Task: estimate the PET-MAD-S 1.6+D3(BJ) (machine-learned potential) result for CO2 (P42/mnm) (at 1.5 GPa).
Answer: elastic stiffness coefficient c44 12.94 GPa and isotropic Poisson ratio (VRH) 0.330
Experiment gives CO2 (Pa-3) at ambient pressure a Poisson's ratio of 0.26 (80 K).

Q: What does hybrid DFT (HSE06) give for InS (Pnnm) (uniaxial strain ∥ [001]: +1%)?
A: The calculated bandgap is 2.55 eV.
In the lab, unstrained InS (β, orthorhombic, Pnnm) shows a band gap of 2.07 eV (indirect).

Q: What does DFT (r2SCAN) give for Cd4Cu2S5O (C2/m) (remark: doubtful: it relaxed to a cell whose proportions differ from the given one's by over 8%)?
A: The density of electronic states g(E) within roughly 0.4 eV on either side of the Fermi level is 0.168 states/eV per atom.

Task: estimate the DFT (LDA) result for ordered Cd0.2Hg0.8Se (I-4).
Answer: isotropic shear modulus μ (Hill approximation) 14.60 GPa, VRH-averaged elastic modulus E 40.94 GPa, elastic stiffness coefficient c11 85.43 GPa, elastic stiffness coefficient c12 59.42 GPa, elastic stiffness coefficient c13 64.56 GPa and elastic stiffness coefficient c33 78.27 GPa

Q: What does GLLB-SC give for ZnAl2O4 spinel (Fd-3m) (+1.2% biaxial strain in the (111) plane)?
A: The calculated E_g^dir is 6.431 eV.

Task: estimate the PBE+U result for Ba2LaCr3O8 (P4/mmm).
Answer: E_form -2.79 eV/atom

Q: What does DFT-PBEsol give for Ti5Pt (C2/m) (lattice fixed to that of V5Pt)?
A: The average nearest-neighbour interatomic distance is 2.567 Å and the mean radius of the first coordination shell around the titanium site is 2.728 Å.

Q: What does DFT (r2SCAN) give for BaCo2Si (P63/mmc) (-1.2% biaxial strain in the (0001) plane)?
A: The density of electronic states g(E) within roughly 0.2 eV on either side of the Fermi level is 0.376 states/eV per atom, the spin polarization near the Fermi level is 12.03 % and the largest local spin magnetic moment μ_spin is 1.684 Bohr magnetons.

Q: What does DFT (r2SCAN) give for Pd3O8 (R-3) (lattice fixed to that of Ni3O8)?
A: The average nearest-neighbour interatomic distance is 1.637 Å and the mean distance between the palladium site and the 6 closest atoms is 1.993 Å.

Q: What does TASK give for Pb2TiO4 (I4/mmm) (lattice fixed to that of Ca2TiO4) (remark: doubtful)?
A: The harmonic average of the effective mass of holes over crystal directions is 0.425 m₀.

Task: estimate the EAM (force field) result for TiPt7 (I4/mmm) (-0.5% biaxial strain in the (001) plane).
Answer: average volume per atom 15.2 Å³ per atom

Q: What does r2SCAN+rVV10 give for 3R-CuInO2 (under +1.12% shear between [0001] and [11-20])?
A: The electron effective mass is 0.51 m₀.